Within DFT (LDA), Ag2NiSn (Fm-3m, #225) is found to have an E_f of 0.13 eV atom⁻¹.
Within SevenNet-l3i5 (machine-learned potential), ZrTaC2 (P4/mmm, #123) is found to have an E_f of -0.75 eV atom⁻¹.
Within DFT (LDA), Ca2IrO4 (Cmce, #64) is found to have an E_f of -2.57 eV atom⁻¹.
Within MACE-MPA-0 (machine-learned potential), SrPbTi2O6 (Amm2, #38) is found to have an E_f of -2.88 eV atom⁻¹.
When NbN (phase not stated) is measured, the formation enthalpy is -56.2 kcal/mol, or -1.22 eV/atom (298 K). Within revPBE, δ′-niobium mononitride (remark: doubtful: it includes the strain energy of another functional's geometry) is found to have an E_f of -0.99 eV atom⁻¹.
Within DFT-PBEsol, Hf6TaC7 (R-3m) is found to have an E_f of -1.03 eV atom⁻¹.
Lu4O3S3 (Cm) was studied in r²SCAN+D3(BJ) (remark: doubtful: it includes the strain energy of another functional's geometry), where its E_f equals -3.04 eV atom⁻¹.
ZrTa3Si4 (Pmmm, #47) was studied in DFT-r2SCAN, where its E_f equals -0.28 eV atom⁻¹.
Within PET-OMat-S (machine-learned potential), In2AuSb3 (P-3m1, #164) is found to have an E_f of -0.02 eV atom⁻¹.
Within PET-OMAD-S (machine-learned potential), LiZn2InSe4 (I-42m, #121) is found to have an E_f of -0.75 eV atom⁻¹.
WMoTeSe3 (P1, #1) was studied in optB88-vdW (remark: doubtful: it includes the strain energy of another functional's geometry), where its E_f equals -0.43 eV atom⁻¹.
Mo2Ga3 (P4/m, #83) was studied in DFT-r2SCAN, where its E_f equals -0.03 eV atom⁻¹.
Within MACE-MPA-0 (machine-learned potential), Fe3PtNi4 (P4/mmm, #123) is found to have an E_f of -0.10 eV atom⁻¹.
Ba3Ga3Si2NbO14 (P321) was studied in DFT-PBE (remark: doubtful: it includes the strain energy of another functional's geometry), where its E_f equals -2.60 eV atom⁻¹.
Within DFT (LDA), SnPtS2Se2 (P-3m1) (remark: doubtful: it includes the strain energy of another functional's geometry) is found to have an E_f of -0.45 eV atom⁻¹.
Within vdW-DF-C09, Y3Sc3FeSb2 (Amm2) is found to have an E_f of -0.63 eV atom⁻¹.
Within TPSS, GePbCSn (Pmm2, #25) (remark: doubtful: it includes the strain energy of another functional's geometry) is found to have an E_f of 0.76 eV atom⁻¹.
BiYO2Te (I4mm, #107) was studied in DFT (LDA), where its E_f equals -2.16 eV atom⁻¹.
Pb5Ge7 (C2, #5) was studied in DFT-PBEsol, where its E_f equals 0.20 eV atom⁻¹.
Within DFT (LDA), PtSSe (P-3m1, #164) (P-3m1-type order, 12% pairs of dissimilar atoms) (remark: doubtful: it includes the strain energy of another functional's geometry) is found to have an E_f of -0.50 eV atom⁻¹.
Within DFT-PBEsol, Nb3CrC2 (Cm, #8) is found to have an E_f of -0.38 eV atom⁻¹.
In experiments on TiCo2Sn (Fm-3m), the formation enthalpy is -154 kJ/mol (powder, 298 K, high-temperature direct synthesis calorimetry). Within MACE-MPA-0 (machine-learned potential), Heusler TiCo2Sn (Fm-3m, #225) is found to have an E_f of -0.36 eV atom⁻¹.
Within SCAN, Cd2Zn2S3Se (P3m1, #156) is found to have an E_f of -0.82 eV atom⁻¹.
Within rVV10, SnCdSeTe (R3m, #160) is found to have an E_f of -0.37 eV atom⁻¹.